| Compound | Space group | Case | lab value | Functional | Remark | Result |
|---|---|---|---|---|---|---|
| tetragonal Pb2SnTiO6 | P4/mmm | at 4 GPa | - | DFT-PBEsol | - | volume 13 Å³ per atom |
| orthorhombic Sn2SSe | Amm2 | -3% biaxial strain in the (001) plane | - | DFT (LDA) | - | strain energy E_s 18.86 meV/atom; avg. in-plane stress (+ = tension) -4.318 GPa |
| spinel CuTi2S4 | - | +1% biaxial strain in the (001) plane | - | DFT (LDA) | - | strain energy E_s 1.651 meV/atom; avg. in-plane stress (+ = tension) 1.500 GPa |
| monoclinic Pb2GeSi5 | Cm | - | - | PBE+rVV10L | - | computed band gap 0.0 eV |
| rhombohedral Bi | R-3m | - | volume 35.38 Å³/atom (diffraction) | LAK | doubtful: it relaxed to a cell whose proportions differ from the given one's by over 8% | volume 42 Å³ per atom |
| SrBaZr2O6 | Pmm2 | - | - | DFT-PBEsol | - | computed minimum direct band gap 3.456 eV |
| rhombohedral TiHf3C3N | R3m | +1% biaxial strain in the (0001) plane | - | DFT-PBE | - | lattice constant a 3.260 angstrom; c 31.23 angstrom; density 10.98 g/cm3; mean nearest-neighbour (NN) spacing 2.260 angstrom; minimum first-shell coordination distance d_min of Ti 2.229 angstrom; maximum first-shell bond length around titanium 2.273 angstrom |
| Hg2AsBr | P3m1 | - | - | DFT-PBE | - | E_f -0.2 eV per atom |
| α-Bi2SeO5 | Aem2 | -0.8% biaxial strain in the (001) plane | - | PBE+D3(BJ) | - | maximum first-shell bond length around selenium 1.747 angstrom; out-of-plane strain normal to (001) 0.453 % |
| monoclinic Ga7AlP3As5 | Pm | - | - | DFT-PBE | - | CBM effective mass 0.07 m0 |
| delta-NbN | - | - | NbN (phase not stated): formation enthalpy -56.2 kcal/mol (298 K) | DFT (r2SCAN) | - | E_f -1.2 eV per atom |
| orthorhombic Sr2Mn2O5 | Pbam | +1.5% biaxial strain in the (010) plane | - | MACE-MPA-0 (machine-learned potential) | not the ground state | strain energy E_s 2.600 meV/atom; avg. in-plane stress (+ = tension) 2.074 GPa |
| tetragonal MgZrO3 | P4mm | - | - | PBE+D3(BJ) | - | volume 14 Å³ per atom |
| Mg5HgO6 | C2/m | - | - | DFT (r2SCAN) | doubtful: it includes the strain energy of another functional's geometry | E_f -2.5 eV per atom |
| hexagonal Ni6Ge2P | P-62m | at 4 GPa | - | PET-MAD-S 1.6 (machine-learned potential) | - | volume 11 Å³ per atom |
| monoclinic BaSrTi2O6 | Pm | - | - | rigid-ion Morse (force field) | doubtful | volume 12 Å³ per atom |